{"compound": "LiNiO2 (lithium nickel oxide)", "space_group": "P4/mmm, no. 123", "method": "PBEsol", "magnetic moment [μ_B/atom]": 0.05}
{"compound": "BiMnO3", "space_group": "R3m", "method": "r²SCAN+rVV10", "maximum local spin moment [μB]": 3.778, "experimental value": "BiMnO3 (monoclinic perovskite, C2): ordered moment 3.2 μB (for Mn, 20 K, neutron powder diffraction)"}
{"compound": "La4Se3S", "space_group": "Pm-3m", "method": "PBE", "lowest zone-centre optic mode frequency (negative when imaginary) [cm-1]": 66.92}
{"compound": "HfTi3Si4", "space_group": "Pmc21", "method": "r2SCAN", "E_f [eV per atom]": -0.80}
{"compound": "TaWSSe3", "space_group": "P3m1", "system": "+0.75% biaxial strain in the (0001) plane", "method": "PBE+D3(BJ)", "strain perpendicular to the (0001) plane [%]": -0.214}
{"compound": "KAgO (potassium silver oxide)", "space_group": "I4/mmm, no. 139", "method": "HSE06@PBE", "theoretical bandgap [eV]": 2.98}
{"compound": "V-Mn compound VMn2", "space_group": "P-3m1, no. 164", "method": "PBEsol", "volume per atom [Å³ per atom]": 11.3}
{"compound": "AlZr3HfInN2", "space_group": "P3m1, no. 156", "method": "PBE", "D(E_F) [states/eV per atom]": 0.366}
{"compound": "CdI2-type HfS2", "method": "HSE06@PBE", "theoretical direct band gap [eV]": 2.794}
{"compound": "β-Si3N4", "space_group": "P63/m", "system": "started as P63/m", "method": "non-SCC DFTB (tight binding)", "bulk modulus K [GPa]": 315, "experimental value": "bulk modulus 225 GPa (β, ceramic, sintered with 2 wt% Al2O3 and 6 wt% Y2O3, over 99.5% dense)"}
{"compound": "Al3In3P2Sb4", "space_group": "P3m1, no. 156", "method": "PET-MAD-S 1.6 (machine-learned potential)", "E_f [eV per atom]": -0.29}
{"compound": "LiC (lithium carbide)", "space_group": "Immm, no. 71", "system": "+2.4% biaxial strain parallel to (001), zero out-of-plane strain", "method": "PBEsol", "elastic strain energy [meV/atom]": 4.707, "half-trace of the in-plane stress tensor (compression negative) [GPa]": 2.900}
{"compound": "MgZnSe2 (magnesium zinc selenide)", "space_group": "P3m1, no. 156", "system": "uniaxially strained by +1% along [1-100], zero transverse strain", "method": "HSE06+SOC", "theoretical bandgap [eV]": 2.44}
{"compound": "HfGeO4", "space_group": "Cmmm, no. 65", "system": "(001) plane strained biaxially by -1%", "method": "SevenNet-0 (machine-learned potential)", "volume per atom [Å³ per atom]": 11.1, "experimental value": "unstrained HfGeO4 (I41/a): volume 10.34 Å³/atom (diffraction)"}
{"compound": "Ga3AlAs4 (gallium aluminum arsenide)", "space_group": "R3m, no. 160", "system": "+1% [1-100] uniaxial strain", "method": "PBEsol", "a-axis length [Å]": 4.032, "c lattice constant [Å]": 39.16, "ρ [g/cm³]": 4.872, "average distance from each atom to its closest neighbor [Å]": 2.453, "smallest first-neighbour distance of gallium [Å]": 2.449, "longest Ga–neighbour distance in the first coordination sphere [Å]": 2.465}
{"compound": "Au-Fe compound Au3Fe", "space_group": "C2/m, no. 12", "method": "PW91", "near-Fermi-level density of states (DOS, window half-width ≈ 0.2 eV) [states/eV per atom]": 0.724, "average Fermi velocity [10⁵ m/s]": 3.891, "spin polarization near the Fermi level [%]": -62.77, "maximum local spin moment [μB]": 3.032, "experimental value": "Au3Fe (alloy, Fm-3m): ordered moment 3 μB (for Fe, SQUID magnetometry)"}
{"compound": "Ta2NbN3 (tantalum niobium nitride)", "space_group": "P-62m, no. 189", "system": "+3% [1-100]/[11-20] shear strain", "method": "PBEsol", "near-Fermi-level density of states (DOS, window half-width ≈ 0.2 eV) [states/eV per atom]": 0.128, "elastic strain energy [meV/atom]": 5.002, "shear stress τ [GPa]": 4.770}
{"compound": "InGaN2 (indium gallium nitride)", "space_group": "P3m1, no. 156", "system": "P = 6 GPa", "method": "HSE06@PBE", "theoretical bandgap [eV]": 1.53, "experimental value": "In0.5Ga0.5N (alloy, wurtzite, P63mc): band gap 1.75 eV (film, 295 K, optical absorption)"}
{"compound": "AsSI", "space_group": "Pnma, no. 62", "method": "r²SCAN+D3(BJ)", "a-axis length [Å]": 8.508, "unit-cell edge length b [Å]": 3.859, "c lattice constant [Å]": 10.03, "ρ [g/cm³]": 4.717, "average distance from each atom to its closest neighbor [Å]": 2.484, "smallest first-neighbour distance of arsenic [Å]": 2.263}
{"compound": "Mn-Co-Pd compound Mn2CoPd", "space_group": "P4/mmm, no. 123", "system": "+1% [001] uniaxial strain", "method": "PBEsol", "average Fermi velocity [10⁵ m/s]": 3.281, "spin polarization near the Fermi level [%]": 51.71, "maximum local spin moment [μB]": 3.446, "elastic strain energy [meV/atom]": 0.462, "σ_uniaxial (tensile > 0) [GPa]": 1.189}
{"compound": "Ge3Si", "space_group": "R3m", "system": "+1.2% shear strain between [0001] and [11-20]", "method": "revTPSS", "elastic strain energy [meV/atom]": 0.467, "shear stress τ [GPa]": 0.556}
{"compound": "Cd2BiPTe6", "space_group": "P31m", "method": "PBEsol+D3(BJ)", "near-Fermi-level density of states (DOS, window half-width ≈ 0.2 eV) [states/eV per atom]": 0.469}
{"compound": "HfTa2C3 (hafnium tantalum carbide)", "space_group": "P-3m1, no. 164", "method": "PBE", "volume per atom [Å³ per atom]": 11.6}
{"compound": "Mg-Sn compound MgSn3", "space_group": "P6_3/mmc, no. 194", "system": "lattice parameters set to ZnSn3 values", "method": "PBEsol", "average distance from each atom to its closest neighbor [Å]": 3.186, "mean distance between the magnesium site and the 12 closest atoms [Å]": 3.223}